Crystal & Space group & System & Functional & Remark & Result & experiment \\
\hline
Ag2Pd3Sn2 & R3m & - & PET-OMAD-S (machine-learned potential) & - & elastic modulus C$_{44}$ 18.47 GPa; Poisson's ratio (Voigt–Reuss–Hill average) 0.409; polycrystalline longitudinal sound velocity 3.807 km s⁻¹; aggregate shear-wave velocity V$_{S}$ 1.494 km s⁻¹; Debye temperature from elastic wave velocities 192.8 K & - \\
As1 In1 O4 & Cmcm & - & r²SCAN & doubtful: two programs disagree under PBEsol & ⟨d⟩ from the As site to its 4 NNs 1.691 Å & - \\
Nb2 Ni1 O6 & C2/m & - & PBEsol & - & Debye temperature from elastic wave velocities 425.6 K & - \\
Ti3Ga & Cmcm & on the lattice of Ti3Si & r²SCAN+rVV10 & doubtful: the average over energy may be far from the value at the Fermi level itself, and can even change the other way & DOS near E$_{F}$ (about ±0.2 eV) 0.763 states/eV per atom & - \\
Ca1 Mg1 O2 & Pmmn & - & r²SCAN & - & theoretical lowest direct band-gap energy E$_{dir}$ 5.036 eV & - \\
Nb4 V1 & R$\bar{3}$m & - & r²SCAN & - & DOS near E$_{F}$ (about ±0.2 eV) 1.529 states/eV per atom; isotropically averaged Drude plasma energy 6.939 eV; in-plane Drude plasma frequency 6.819 eV; ω$_{p}$ ∥ c 7.172 eV; bulk resistivity × MFP, directional mean 5.013 10⁻¹⁶ Ω m²; bulk resistivity × MFP, basal plane 5.143 10⁻¹⁶ Ω m² & - \\
Nb3 V2 & Fmmm & - & PBEsol & - & lattice parameter a 4.442 Å; cell parameter along the b axis 4.450 Å; lattice parameter c 15.91 Å; crystal density 8.038 g/cm³; mean NN distance 2.703 Å; Nb–neighbour distance averaged over the 8 closest atoms 2.749 Å & - \\
S1 Se2 Te1 Ti2 & P3m1 & - & HSE06 & - & theoretical band gap 0.00 eV & - \\
Pb1 S4 Sn2 Zn1 & Cm & - & r²SCAN+rVV10+SOC & - & E$_{f}$ -0.63 eV atom⁻¹ & - \\
Cd1 Mg2 O3 & Pmmm & - & PBEsol & - & E$_{f}$ -2.14 eV atom⁻¹ & - \\
Cs1 Li1 Mg1 S2 & C2/m & - & MACE-MPA-0 (machine-learned potential) & - & bulk modulus B$_{0}$ 23 GPa & - \\
Cu1 O1 Te1 Y1 & P4/nmm & - & r²SCAN & - & average electron effective mass 1.20 m_e & - \\
BaPBiO6 & P312 & - & r²SCAN+D3(BJ)-ATM & doubtful & directionally averaged hole effective mass (harmonic mean) 4.919 m_e & - \\
S3 Se2 Te1 Zn6 & P3m1 & under biaxial strain of +1.5% in the (0001) plane & r²SCAN & without LO-TO splitting & top zone-centre optical mode 327 cm-1 & - \\
Al1 Mg2 O8 Sc3 & R$\bar{3}$m & - & r²SCAN & - & mean atomic volume 11.3 Å³/atom & - \\
Mg2 Pt1 Sn1 & P6$_{3}$/mmc & - & PBEsol & - & E$_{f}$ -0.58 eV atom⁻¹ & - \\
La2 Lu1 O6 Y1 & P2$_{1}$/c & - & PBEsol & - & mean atomic volume 14.7 Å³/atom & - \\
Hf1 S1 Se1 & P3m1 & under biaxial strain of -0.8% in the (0001) plane & HSE06+D3(BJ) & - & mean atomic volume 21.9 Å³/atom & - \\
Y2SbTe & P4/mmm & - & LDA & - & DOS near E$_{F}$ (about ±0.2 eV) 0.360 states/eV per atom; Fermi-surface average of v$_{F}$ 7.505 10⁵ m/s & - \\
C2 Cl1 F1 La2 N4 & Pm & - & PBEsol & - & ε$_{s}$ 14.0 & - \\
Pt3 Si1 & Pm$\bar{3}$m & - & PBEsol & - & mean atomic volume 14.5 Å³/atom & - \\
B8As7P & P3m1 & - & LDA & - & directionally averaged hole effective mass (harmonic mean) 0.312 m_e & - \\
CdMg3ZnS2Te3 & Cm & -0.8% biaxial strain in the (001) plane & TASK & - & theoretical lowest direct band-gap energy E$_{dir}$ 2.792 eV & - \\
C1 Fe2 Si2 Y2 & C2/m & at 6 GPa & r²SCAN & - & mean atomic volume 14.7 Å³/atom & - \\
N1 Ta2 & P6$_{3}$/mmc & - & PET-MAD-S 1.6 (machine-learned potential) & - & lowest optical-branch frequency at the BZ center (negative for an imaginary mode) 27.95 cm-1 & - \\
Bi2 Se3 & P2$_{1}$/m & under biaxial strain of -4.5% in the (100) plane & r²SCANh+SOC & - & mean atomic volume 32.3 Å³/atom & unstrained Bi2 Se3 (R-3m): volume = 28.38 Å³/atom (diffraction) \\
Al2 Ga1 P1 Sb2 & P3m1 & under biaxial strain of +1.2% in the (0001) plane & r²SCAN & - & lowest optical-branch frequency at the BZ center (negative for an imaginary mode) 49.80 cm-1; directionally averaged lattice thermal conductivity κ$_{L}$ at room temperature 18.69 W m⁻¹ K⁻¹; lattice thermal conductivity perpendicular to the c axis at room temperature 18.78 W m⁻¹ K⁻¹; c-axis phonon thermal conductivity κ$_{ph}$ at room temperature 18.51 W m⁻¹ K⁻¹; isotopically pure lattice thermal conductivity κ$_{pure}$ at room temperature, averaged over x, y and z 19.07 W m⁻¹ K⁻¹ & - \\
Ga1 Ni2 Ti3 & P4/mmm & - & r²SCAN & - & E$_{f}$ -0.40 eV atom⁻¹ & - \\
chalcostibite CuSbS2 & Pnma & -0.5% biaxial strain in the (001) plane & PBEsol & - & theoretical lowest direct band-gap energy E$_{dir}$ 0.958 eV & unstrained CuSbS2 (Pnma): smallest direct gap = 1.45 eV (powder, diffuse reflectance) \\
Al2 Ga3 P3 Se3 & Pm & - & MACE-MPA-0 (machine-learned potential) & - & mean atomic volume 23.0 Å³/atom & - \\
Al1 Co4 Ni2 Pt2 Si3 & Fmm2 & - & r²SCAN & - & E$_{f}$ -0.27 eV atom⁻¹ & - \\
SrCd2N2 & P-3m1 & on the lattice of SrCa2N2 & PBEsol & - & theoretical band gap 0.00 eV & - \\